Crystal & Space group & Case & Method & Remark & Cell volume per atom [Å^3/atom] & measured \\
\hline
TiCuAl2 & P4/mmm & - & PET-OMat-S (machine-learned potential) & - & 14.7 & - \\
Nb3 Pd1 & Pm$\bar{3}$n & - & mBEEF & - & 16.9 & - \\
ordered CuHgGaTe$_{0.5}$S$_{2.5}$ & P1 & - & HISS+SOC & - & 22.0 & - \\
Au1 In1 Mg1 & F$\bar{4}$3m & - & r2SCAN & - & 22.4 & - \\
I1 O6 Pt1 Rb1 & P312 & - & WC & - & 16.8 & - \\
Al3 As2 P1 & I$\bar{4}$m2 & at p = 1 GPa & r2SCAN & - & 21.8 & - \\
ordered SrRu$_{2}$Si$_{1.5}$Ge$_{0.5}$ & Amm2 & at p = 10 GPa & r²SCAN-L & - & 17.0 & - \\
Co1 Fe2 Mn2 Pd1 & P2/m & - & PBEsol & doubtful & 11.0 & - \\
Cd1 Cl6 Cs1 Rb1 Sn1 & R3 & - & r2SCAN & - & 31.1 & - \\
germanium disulphide (GeS$_{2}$) & P4$_{2}$/nmc & - & r²SCAN+D3(BJ) & - & 22.1 & GeS2 (I-42d): volume 22.88 Å³/atom (diffraction) \\
copper (Cu) & Fm$\bar{3}$m & - & MS0 & - & 11.2 & volume 11.60 Å³/atom (diffraction) \\
ordered MgSe$_{0.75}$Te$_{0.25}$ & Cm & - & r2SCAN & - & 28.0 & - \\
Al2 As4 Sr3 & C2/c & at p = 1.5 GPa & PBEsol & - & 25.5 & - \\
Ga1 Pt2 Sb1 Zr2 & I$\bar{4}$2d & under uniaxial strain of +0.8% in the [110] direction & PET-OMAD-S (machine-learned potential) & - & 20.4 & - \\
RuIrNiAl3 & P3m1 & - & BLYP & - & 13.7 & - \\
Ga3 Hf1 Rh6 Zr2 & Immm & at p = 2.5 GPa & r2SCAN & - & 15.3 & - \\
Cs1 Ga1 Se2 & C2/c & - & PBEsol & - & 33.3 & - \\
MgZrIrIn & F-43m & - & r²SCANh & - & 17.8 & - \\
Cs1 S3 Si1 & P$\bar{1}$ & under uniaxial strain of +0.75% in the [100] direction & PET-OMat-S (machine-learned potential) & - & 29.4 & - \\
Cu1 Ni1 Ta1 & P6$_{3}$/mmc & - & HISS & - & 13.3 & - \\
t-elemental selenium & - & +0.8% isotropic strain within the (11$\bar{2}$0) plane & r²SCAN+D3(BJ) & - & 27.2 & unstrained Se (P3121): volume 27.26 Å³/atom (diffraction) \\
Co1 Pt3 & C2/m & - & MEAM (force field) & - & 14.3 & Co1 Pt3 (Pm-3m): volume 14.06 Å³/atom (diffraction) \\
Hf2 Se3 Te3 Ti1 & P3m1 & at p = 1.5 GPa & rVV10 & - & 26.4 & - \\
Ag5 Al1 F8 & C2/m & - & PBEsol & - & 14.7 & - \\
Ir1 Mo2 Si3 & P4/mmm & +3% isotropic strain within the (110) plane & SCAN & - & 13.6 & - \\
rhombohedral moly disulfide & - & under uniaxial strain of +1% in the [0001] direction & r²SCAN+D3(BJ) & - & 18.0 & unstrained MoS2 (R3m): volume 17.73 Å³/atom (diffraction) \\
ordered BaGa$_{0.5}$Al$_{3.5}$ & P$\bar{4}$m2 & - & r2SCAN & - & 23.5 & - \\
Ag1 Ca3 & P$\bar{6}$m2 & - & BEEF-vdW & - & 37.0 & - \\
ordered Cd$_{2}$NBr$_{0.5}$I$_{0.5}$ & R$\bar{3}$m & - & r2SCAN & - & 19.7 & - \\
Br2 Ca1 Cl2 Li2 & Cmmm & - & HSE06 & - & 24.3 & - \\
Sc4HfTiIn6 & I4/mmm & - & r2SCAN & - & 21.6 & - \\
lead niobate (PbNb$_{2}$O$_{6}$) & C2/m & +3% isotropic strain within the (001) plane & AM05 & - & 15.4 & unstrained PbNb2O6 (R3m): volume 13.62 Å³/atom (diffraction) \\